Calculated properties

tetragonal Hf3CrC2N2 (P4mm, No. 99) by MACE-MPA-0 (machine-learned potential) (remark: without LO-TO splitting) -> highest-frequency Γ mode without LO–TO splitting 595 1/cm
W2Mo (Fmmm) by EAM (force field) (remark: without LO-TO splitting) -> highest-frequency Γ mode without LO–TO splitting 244 1/cm
orthorhombic disodium metasilicate (Cmc21, No. 36), -1% biaxial strain in the (010) plane by PBEsol (remark: without LO-TO splitting) -> highest-frequency Γ mode without LO–TO splitting 1000 1/cm
rhombohedral ordered In0.5Ga0.5S (R3m, No. 160) by r2SCAN+rVV10 (remark: without LO-TO splitting) -> highest-frequency Γ mode without LO–TO splitting 331 1/cm
tetragonal caesium aluminium hydride (I-4m2, No. 119) by MACE-MPA-0 (machine-learned potential) (remark: without LO-TO splitting) -> highest-frequency Γ mode without LO–TO splitting 1788 1/cm
orthorhombic InGaAlP3 (Imm2, No. 44) by MACE-MPA-0 (machine-learned potential) (remark: without LO-TO splitting) -> highest-frequency Γ mode without LO–TO splitting 411 1/cm
HfSSe, sheet by SevenNet-0 (machine-learned potential) (remark: without LO-TO splitting) -> highest-frequency Γ mode without LO–TO splitting 299 1/cm
orthorhombic FeCoPtNi (Pmmm, No. 47) by PBEsol (remark: without LO-TO splitting) -> highest-frequency Γ mode without LO–TO splitting 260 1/cm
orthorhombic TaCuAl (Cmmm, No. 65) by MACE-MPA-0 (machine-learned potential) (remark: without LO-TO splitting) -> highest-frequency Γ mode without LO–TO splitting 314 1/cm
tetragonal Au3AsSe4 (I-42m, No. 121) by PET-OMat-S (machine-learned potential) (remark: without LO-TO splitting) -> highest-frequency Γ mode without LO–TO splitting 173 1/cm
Fe2Mn (P-3m1) by PET-OMat-S (machine-learned potential) (remark: not the ground state; without LO-TO splitting) -> highest-frequency Γ mode without LO–TO splitting 238 1/cm
zincblende zinc monosulfide (F-43m, No. 216), +1% biaxial strain in the (001) plane by PBEsol (remark: without LO-TO splitting) -> highest-frequency Γ mode without LO–TO splitting 277 1/cm; vs experimental value: unstrained ZnS (F-43m): highest zone-centre phonon 278 cm⁻¹ (at 16 K, by Raman scattering)
orthorhombic ScVH2 (Pmmm, No. 47) by PET-OMat-S (machine-learned potential) (remark: without LO-TO splitting) -> highest-frequency Γ mode without LO–TO splitting 1435 1/cm
trigonal trimagnesium diantimonide (P-3m1, No. 164), on the lattice of Mg3Bi2 by PBEsol (remark: without LO-TO splitting) -> highest-frequency Γ mode without LO–TO splitting 230 1/cm
Pb2Zr2Se3Te3 (Amm2) by PET-OMat-S (machine-learned potential) (remark: without LO-TO splitting) -> highest-frequency Γ mode without LO–TO splitting 270 1/cm
SnSi5 (P3m1) by PET-OMAD-S (machine-learned potential) (remark: without LO-TO splitting) -> highest-frequency Γ mode without LO–TO splitting 474 1/cm
orthorhombic ordered InP0.375As0.625 (Amm2, No. 38) by PBEsol (remark: without LO-TO splitting) -> highest-frequency Γ mode without LO–TO splitting 315 1/cm
trigonal MgCu2SiO4 (P-3m1, No. 164) by rigid-ion Morse (force field) (remark: without LO-TO splitting) -> highest-frequency Γ mode without LO–TO splitting 1090 1/cm
rhombohedral NiAgCu2 (R3m, No. 160) by SevenNet-l3i5 (machine-learned potential) (remark: without LO-TO splitting) -> highest-frequency Γ mode without LO–TO splitting 243 1/cm
alpha-elemental tin, +1.6% uniaxial strain along [001], other dimensions held by GFN1-xTB (tight binding) (remark: without LO-TO splitting) -> highest-frequency Γ mode without LO–TO splitting 212 1/cm; vs experimental value: Sn (alpha (diamond cubic), Fd-3m): highest zone-centre phonon 196.7 cm⁻¹ (film, 300 K, Raman mapping)
tetragonal Pd2NiSi6 (I4/mmm, No. 139), on the lattice of Co2NiSi6 by PBEsol (remark: without LO-TO splitting) -> highest-frequency Γ mode without LO–TO splitting 507 1/cm
IrPtCu2Al8 (C222) by MACE-MPA-0 (machine-learned potential) (remark: without LO-TO splitting) -> highest-frequency Γ mode without LO–TO splitting 332 1/cm
KNaGe7 (P3m1) by PET-OMat-S (machine-learned potential) (remark: without LO-TO splitting) -> highest-frequency Γ mode without LO–TO splitting 179 1/cm
monoclinic AlGa2BN4 (Pm, No. 6) by MACE-MPA-0 (machine-learned potential) (remark: without LO-TO splitting) -> highest-frequency Γ mode without LO–TO splitting 867 1/cm
CdZnSSe (P3m1), +1.2% uniaxial strain along [0001] by PET-OMAD-S (machine-learned potential) (remark: without LO-TO splitting) -> highest-frequency Γ mode without LO–TO splitting 270 1/cm
Sb2Te3 (Pnma) by PET-MAD-S 1.6+D3(BJ) (machine-learned potential) (remark: without LO-TO splitting) -> highest-frequency Γ mode without LO–TO splitting 177 1/cm; vs experimental value: Sb2Te3 (rhombohedral, R-3m): highest zone-centre phonon 165 cm⁻¹ (Raman spectroscopy)
TaRe (Cmmm) by LDA (remark: without LO-TO splitting) -> highest-frequency Γ mode without LO–TO splitting 211 1/cm
monoclinic CrTi2HfN4 (P2/m, No. 10) by PET-OMat-S (machine-learned potential) (remark: without LO-TO splitting) -> highest-frequency Γ mode without LO–TO splitting 613 1/cm
trigonal ordered Cd0.5Hg0.5S0.5Se0.5 (P3m1, No. 156) by PBEsol (remark: without LO-TO splitting) -> highest-frequency Γ mode without LO–TO splitting 250 1/cm
trigonal hafnium(IV) telluride (P-3m1, No. 164), -1% biaxial strain in the (0001) plane by rev-vdW-DF2 (remark: without LO-TO splitting) -> highest-frequency Γ mode without LO–TO splitting 180 1/cm
rhombohedral Li4AgCl5 (R-3m, No. 166) by PBE (remark: without LO-TO splitting) -> highest-frequency Γ mode without LO–TO splitting 377 1/cm
γ-tin difluoride (P41212, No. 92) by PBEsol (remark: without LO-TO splitting) -> highest-frequency Γ mode without LO–TO splitting 413 1/cm